Computed values

Formula & Symmetry & System & experiment & Theory & Remark & Result \\
\hline
hexagonal GaKO$_4$Si & P6$_3$, hexagonal & - & - & WC & - & calculated minimum direct energy gap 4.116 eV \\
Ag2PdSiO4 & I-4m2 & - & - & PBEsol & - & E$_{form}$ -0.65 eV/atom \\
tetragonal lead titanium tin oxide (PbTi$_2$SnO$_6$) & P4mm, tetragonal & +1.5% biaxial strain in the (110) plane, other dimensions held & - & r²SCAN & doubtful & electron band mass 1.09 m_e \\
Au & - & at 2.5 GPa & Au (Fm-3m) at ambient pressure: volume = 16.96 Å³/atom (diffraction) & LDA & - & volume per atom 16.3 A^3/atom \\
3C-CSi & F$\bar{4}$3m, cubic & - & volume = 10.35 Å³/atom (diffraction) & rev-vdW-DF2 & - & volume per atom 10.4 A^3/atom \\
lonsdaleite Si & - & +0.8% uniaxial strain along [0001] & - & PBEsol & - & minimum optical phonon frequency ω$_{min}$ at the Γ point (imaginary modes negative) 97.83 1/cm \\
tetragonal strontium titanium ruthenium oxide (Sr$_2$TiRuO$_6$) & P4/mmm, tetragonal & +1.6% biaxial strain in the (001) plane & - & PBEsol & - & strain along the (001) plane normal -0.928 % \\
hexagonal Ge$_2$Pd$_6$Si & P$\bar{6}$2m, hexagonal & +3.6% biaxial strain in the (0001) plane, other dimensions held & - & LDA & - & calculated band gap E$_g$ 0.00 eV \\
tetragonal O$_4$SiTi & I$\bar{4}$, tetragonal & - & - & PBE+U & - & θ$_D$ from elastic constants 298.4 K \\
GaAlSb2 & R3m & - & - & PBE0@PBE & - & calculated minimum direct energy gap 1.129 eV \\
orthorhombic hafnium tin selenide (HfSnSe$_4$) & Cmmm, orthorhombic & - & - & WC & doubtful: it includes the strain energy of another functional's geometry & E$_{form}$ -0.66 eV/atom \\
GeSe2O6 & P21/c & - & - & PBE & - & E$_{form}$ -0.99 eV/atom \\
trigonal STe$_3$TiW & P3m1, trigonal & - & - & rev-vdW-DF2 & - & volume per atom 23.9 A^3/atom \\
cubic FNZr & P$\bar{4}$3m, cubic & - & - & revPBE & - & E$_{form}$ -2.47 eV/atom \\
trigonal bismuth selenide (Bi$_2$Se) & P$\bar{3}$m1, trigonal & +2% biaxial strain in the (10-10) plane & - & PW91 & doubtful & density of states N(E) averaged over approximately E$_F$ ± 0.4 eV 0.463 states/eV per atom \\
rhombohedral lanthanum aluminum gallium oxide (LaAlGa$_2$O$_6$) & R3, rhombohedral & - & - & r²SCAN & - & hole effective mass m$_h$* harmonically averaged over directions 1.931 m_e \\